[PET-OMat-S+D3(BJ) (machine-learned potential)] SbTaBr8 in P2/m (remark: without LO-TO splitting): highest zone-center phonon = 248 cm-1
[PET-OMat-S (machine-learned potential)] Sc2O3 in R-3c, No. 167, -2% uniaxial strain along [1-100] (remark: without LO-TO splitting): highest zone-center phonon = 631 cm-1 [expt.: unstrained Sc2O3 (Ia-3): highest zone-centre phonon = 669 cm⁻¹ (powder, Raman)]
[PBE+D3(BJ)] BiSbTe3 in R3m, No. 160 (remark: without LO-TO splitting): highest zone-center phonon = 159 cm-1 [expt.: BiSbTe3 (alloy, R-3m): highest zone-centre phonon = 155.5 cm⁻¹ (Raman)]
[SevenNet-l3i5 (machine-learned potential)] FeHgBa2S4 in P4/mmm, No. 123 (remark: without LO-TO splitting): highest zone-center phonon = 359 cm-1
[PET-OMAD-S (machine-learned potential)] GeYSbS4 in I-4m2, No. 119 (remark: without LO-TO splitting): highest zone-center phonon = 267 cm-1
[r2SCAN] HfIn2MgO6 in P-3m1, No. 164, +2.25% uniaxial strain along [11-20] (remark: without LO-TO splitting): highest zone-center phonon = 686 cm-1
[MACE-MPA-0 (machine-learned potential)] Pt2Co3Mn5 in P4/mmm, No. 123 (remark: without LO-TO splitting): highest zone-center phonon = 265 cm-1
[non-SCC DFTB (tight binding)] SiO2 in I41/amd, No. 141, -1.6% uniaxial strain along [100] (remark: without LO-TO splitting): highest zone-center phonon = 1095 cm-1 [expt.: unstrained SiO2 (rutile (stishovite), P42/mnm): highest zone-centre phonon = 967 cm⁻¹ (Raman scattering)]
[Stillinger-Weber (force field)] MoTe2, isolated sheet, +1% biaxial strain in its plane (remark: without LO-TO splitting): highest zone-center phonon = 332 cm-1
[PBE+D3(BJ)] Li2O in Fm-3m, No. 225, +1% biaxial strain in the (111) plane (remark: without LO-TO splitting): highest zone-center phonon = 552 cm-1 [expt.: unstrained Li2O (antifluorite, Fm-3m): highest zone-centre phonon = 520 cm⁻¹ (powder, Raman spectroscopy)]
[PBEsol] Al2PSb in R3m, -2% biaxial strain in the (0001) plane (remark: without LO-TO splitting): highest zone-center phonon = 421 cm-1
[PBE] AsSbSeTe2, isolated sheet (remark: without LO-TO splitting): highest zone-center phonon = 199 cm-1
[PBE+D3(BJ)] Ga2SeS in P-3m1, No. 164 (remark: without LO-TO splitting): highest zone-center phonon = 336 cm-1 [expt.: GaSe0.5S0.5 (alloy, layered hexagonal, P63/mmc): highest zone-centre phonon = 340 cm⁻¹ (Raman spectroscopy)]
[MACE-MPA-0 (machine-learned potential)] Ga2AlNAs2 in Pm (remark: without LO-TO splitting): highest zone-center phonon = 460 cm-1
[PBE] Ga2InP3 in P3m1, No. 156 (remark: without LO-TO splitting): highest zone-center phonon = 357 cm-1
[PBE+D3+SOC] trigonal Te in P3121 (remark: without LO-TO splitting): highest zone-center phonon = 129 cm-1 [expt.: highest zone-centre phonon = 141 cm⁻¹ (Raman at room temperature)]